First-principles data

Within r2SCAN, Mg$_{2}$SeTe (No. 166) is found to have a lattice parameter a of 4.036 Å, a c-axis lattice parameter of 19.80 Å, a ρ$_{calc}$ of 4.551 g/cm3, an average nearest-neighbor distance of 2.825 Å, a distance from magnesium to the closest atom in its first coordination shell of 2.793 Å and a longest Mg bond length in the first coordination shell of 2.920 Å. A15 Cr3Pt (Pm-3n) was studied in r²SCAN-L, where its volume per atom equals 12.5 Å³/atom. As measured, it has a volume of 13.03 Å³/atom (diffraction). MnCo$_{2}$Al (No. 225) (+1.6% (001) biaxial strain) was studied in r²SCAN-L, where its magnetic moment equals 1.01 Bohr magnetons per atom. Experimentally, unstrained MnCo2Al (Fm-3m) has a saturation moment per atom of 1.018 μB. Within BEEF-vdW, Ti3Sb (Pm-3m) is found to have a computed band gap E$_{g}$ of 0.00 eV. As measured, Ti3Sb (A15, Pm-3n) has a band gap of 0 eV (a metal, no gap). Within r2SCAN, Ag$_{4}$Zn$_{2}$Si$_{2}$Se$_{5}$S$_{3}$ (No. 1) is found to have a directionally averaged hole effective mass (harmonic mean) of 0.650 m0, a G$_{VRH}$ of 18.74 GPa, a VRH-averaged elastic modulus E of 50.87 GPa, an ω$_{max}$(Γ) of the simulation cell of 493.4 cm-1, an Ag$_{2}$ZnSiS$_{4}$–Ag$_{2}$ZnSiSe$_{4}$ mixing energy (Pc endmembers as reference) of -0.805 meV atom⁻¹ and a Poisson's ratio (Voigt–Reuss–Hill average) of 0.357. Al$_{2}$AsPSe$_{8}$ (No. 5) was studied in PBE0, where its computed direct band gap equals 2.247 eV. Within WC, TiPd$_{2}$Cu (No. 139) (at the lattice parameters of HfPd$_{2}$Cu) is found to have a DOS within ~0.2 eV of E$_{F}$ of 0.526 states/eV per atom and a Fermi-surface average of v$_{F}$ of 3.798 10⁵ m/s. KPdO$_{6}$Br (No. 149) was studied in HSE06, where its computed band gap E$_{g}$ equals 3.26 eV.